Calculated properties

compound, space group, system, method, remark, V/N [Å^3/atom], expt.
trigonal ordered Mg0.5Cd0.5S, "P3m1, trigonal", "biaxial ε∥ = -1%, (10-10) plane", HSE06, -, 23.9, -
triclinic C4Cl4S3, "P-1, triclinic", at p = 3 GPa, HSE06+D3(BJ), -, 17.6, "C4Cl4S3 (P-1) at ambient pressure: volume 21.18 Å³/atom (180 K, diffraction)"
TaHf2Cr4Mo, Pmmm, -, MACE-MPA-0 (machine-learned potential), -, 15.5, -
RuCo3GeSi3, R3, -3% biaxial strain in the (0001) plane, LDA, doubtful, 11.0, -
anti-CdI2-type Ti2O, -, -3% [1-100] uniaxial strain, PBEsol, -, 11.7, -
rhombohedral lithium niobium sulfide (LiNbS3), "R-3, rhombohedral", -, MACE-MPA-0 (machine-learned potential), -, 20.0, -
K2TiN2, P-3m1, +1.2% biaxial strain in the (0001) plane, PBEsol, -, 18.3, -
monoclinic barium titanium oxide (BaTi2O5), "C2/m, monoclinic", -, PBEsol, -, 12.5, volume 12.68 Å³/atom (diffraction)
tetragonal Ba-Sr-Y compound BaSr4Y4, "I4/mmm, tetragonal", -, SevenNet-l3i5 (machine-learned potential), -, 42.4, -
Hf2IrPdSi2, Pmc21, -, PBEsol, -, 15.6, -
Pb2Sn2STe3, P4/mmm, -, SCAN, -, 31.3, -
Sr2Fe2O5, Pbcm, -, r2SCAN, -, 13.5, Sr2Fe2O5 (Ima2): volume 13.57 Å³/atom (diffraction)
monoclinic C12H20CoN2O12, "C2/m, monoclinic", -, rVV10, -, 9.2, "volume 9.18 Å³/atom (293 K, diffraction)"
trigonal V10Si6C, "P-31m, trigonal", -, PET-MAD-S 1.6 (machine-learned potential), -, 12.3, -
orthorhombic ordered Ge0.375Si0.625, "Fmm2, orthorhombic", -, GFN1-xTB (tight binding), -, 22.8, -
tetragonal CsMg4SbP2, "P4/mmm, tetragonal", -, mBEEF, -, 27.9, -
Cu2BiInSe4, I-42m, -, MACE-MPA-0 (machine-learned potential), -, 27.1, -
monoclinic zirconium hafnium aluminum nitride (Zr4HfAlN6), "C2/m, monoclinic", "biaxial ε∥ = -1%, (001) plane", HISS, -, 12.5, -
MnCo2Ge, Fm-3m, -1.5% biaxial strain in the (001) plane, MS-PBEl, -, 11.3, -
orthorhombic nickel iron oxide (NiFe3O6), "Cmmm, orthorhombic", -, r²SCAN+rVV10, not the ground state, 9.3, -
alpha-Ti, -, "biaxial ε∥ = -0.5%, (11-20) plane", r²SCAN-L, -, 17.2, unstrained Ti (P63/mmc): volume 17.66 Å³/atom (diffraction)
tetragonal tantalum phosphide (TaP), "I4_1md, tetragonal", -1% [001] uniaxial strain, PBEsol, -, 15.4, -
triclinic ScPS2Se2, "P1, triclinic", -, PET-OMat-S (machine-learned potential), -, 25.9, -
tetragonal lanthanum chromium ruthenium phosphide (La2CrRu3P4), "P-4m2, tetragonal", -, PBEsol, -, 16.5, -
KCoO2, R-3m, -, PBEsol, -, 10.9, KCoO2 (P4/nmm): volume 14.36 Å³/atom (diffraction)
tetragonal Zr2CoPtCu2Al2, "P-4m2, tetragonal", -, PBEsol, -, 14.9, -
trigonal lead niobium hafnium oxide (Pb3Nb2HfO9), "P-3m1, trigonal", -, GAM, -, 14.1, -
tetragonal mercury lead tin selenide (Hg2Pb2SnSe5), "I4/mmm, tetragonal", at p = 4 GPa, PET-OMAD-S (machine-learned potential), -, 24.1, -
monoclinic Ru-Ta compound RuTa3, "P2_1/m, monoclinic", -, PET-OMat-S (machine-learned potential), -, 17.1, -
trigonal HfTaCN, "P3m1, trigonal", -, MACE-MPA-0 (machine-learned potential), -, 11.9, -
orthorhombic cobalt platinum nickel silicide (CoPtNiSi3), "Pmm2, orthorhombic", "biaxial ε∥ = -0.5%, (100) plane", PBEsol, -, 13.4, -
orthorhombic MgZn4S3Se2, "Imm2, orthorhombic", -, r2SCAN, -, 21.4, -